With DFT-r2SCAN, we obtain for monoclinic zirconium tungstate (C2/c) a computed direct band gap of 3.99 eV. Experiment gives ZrW2O8 (P213) an optical gap of 4.0 eV (at an unstated temperature).